First-principles data

formula, symmetry, system, expt., theory, remark, result
La₂Te₅, "Cmcm, orthorhombic", -, -, r2SCAN+D4, -, enthalpy of formation -1.4 eV per atom
zinc-blende magnesium telluride, -, Li_{Mg}, -, "r2SCAN+rVV10, against HSE06's band edges", -, acceptor transition level relative to the valence band maximum 0.81 eV; distance of the deepest charge transition level from the closer band edge 0.81 eV
bismuth oxyselenide, "I4/mmm, tetragonal", -, "formation enthalpy = -437.7 kJ/mol (298 K, temperature dependence of measured decomposition pressure)", r2SCAN, -, enthalpy of formation -1.0 eV per atom
Zn2TeS, I-42d, start: r²SCAN, ZnS0.5Te0.5 (alloy): band gap = 2.36 eV, GW (G0W0@r2SCAN), -, computed VBM–CBM gap 2.9 eV
Zr₃Zn(100) surface, "I4/mmm, tetragonal", -, -, PBEsol, -, workfunction 3.7 eV
RhPdB, "Fdd2, orthorhombic", -, -, r2SCAN+rVV10, -, enthalpy of formation -0.3 eV per atom
TlZrTe₂(0001) surface, "P3̄m1, trigonal", -, -, r2SCAN+rVV10, -, workfunction 3.0 eV
Ti₃GaAl₂(101̄2) surface, "P3̄m1, trigonal", -, -, r2SCAN, perhaps lowered by a distortion, surface energy γ 1.5 J m⁻²